Computed values

PBE run on ordered CaTi0.5Zr0.5O3 [P4/mmm] finished: elastic stiffness c33 = 320.8 GPa, elastic stiffness c44 = 75.20 GPa
revPBE run on FeCl2, sheet finished: electronic density of states near the Fermi level (within about 0.2 eV) = 0.954 states/eV per atom, spin polarization P close to the Fermi level = -100 %, maximum local spin moment = 3.575 Bohr magnetons
PBE+D3(BJ) run on ordered In0.125Ga0.875Te [P3m1] finished: cell volume per atom = 30.4 Å3/atom
PBE run on PbCl2, two-dimensional structure, uniaxial Δa/a_0 = +1% at fixed transverse dimensions, with a the shortest lattice vector finished: electron affinity (EA) = 4.46 eV
LDA run on SnGe [P63/mmc] finished: Fermi-level density of states = 0.533 states/eV per atom, E − E_ZB = 128.4 meV atom⁻¹
PBE run on ordered MgSe0.25Te0.75 [P3m1] finished: static ε_r = 8.0
r2SCAN+D3(BJ) run on TlGaSSe, two-dimensional structure finished: calculated band gap = 0.87 eV
rev-vdW-DF2 run on MnTiO2Br2 [Pmm2] finished: longest O–X distance (X = first-shell neighbor) = 2.104 angstrom
PBEsol run on MoP [P-6m2], -2% equibiaxial strain in (0001) finished: perpendicular strain ε_⊥ along the (0001) normal = 1.367 %
SevenNet-l3i5 (machine-learned potential) run on CaCd2S3 [Cmmm] finished: cell volume per atom = 24.7 Å3/atom
Stillinger-Weber (force field) run on wurtzite ZnS [P63mc] finished: minimum optical phonon frequency ω_min at the Γ point (imaginary modes negative) = 85.11 cm^-1
HSE06@PBE run on CuPt-ordered InGaP2 [R3m] finished: calculated band gap = 1.24 eV [experiment: band gap = 1.8 eV (CuPt-ordered, 298 K, approximate, spontaneously ordered sample)]
rSCAN run on BaPO3 [P21/c], [100] axis strained uniaxially by +1.5% finished: calculated band gap = 5.78 eV
GW (G₀W₀@PBE) run on K2TaNbO6 [Amm2], +1.5% biaxial strain in the (001) plane finished: calculated band gap = 2.74 eV [experiment: unstrained KTa0.5Nb0.5O3 (alloy): band gap = 3.6 eV]
revPBE+D3(BJ) run on ordered CuIn0.5Ga0.5O2 [P2/m], [100] axis strained uniaxially by -2% finished: elastic strain energy = 2.530 meV atom⁻¹, uniaxial stress (tension positive) = -3.213 GPa
PBE run on ZnTe [P63mc] finished: cell volume per atom = 29.6 Å3/atom [experiment: ZnTe (F-43m): volume = 28.08 Å³/atom (diffraction)]